| Crystal | Symmetry | Case | Method | Remark | Result | lab value |
|---|---|---|---|---|---|---|
| CsVI3 | P63/mmc | - | DFT (PBEsol) | not the ground state | lowest optical phonon at the zone centre (negative if imaginary) 25.37 cm⁻¹ | - |
| AgTi2ZrN | No. 123 | - | r2SCAN meta-GGA | - | volume 15.4 Å³/atom | - |
| CaO | - | ε_[110] = +1.6%, uniaxial | DFT (PBEsol) | without LO-TO splitting | top optical phonon 286 cm-1 | unstrained CaO (Fm-3m): highest zone-centre phonon = 295 cm⁻¹ (infrared dielectric response) |
| MgS2 | Pa-3 | -2% biaxial strain in the (001) plane | r²SCAN0 | doubtful: the step to a band edge, which was taken from another method's bands, may not hold here | theoretical band gap 4.60 eV | - |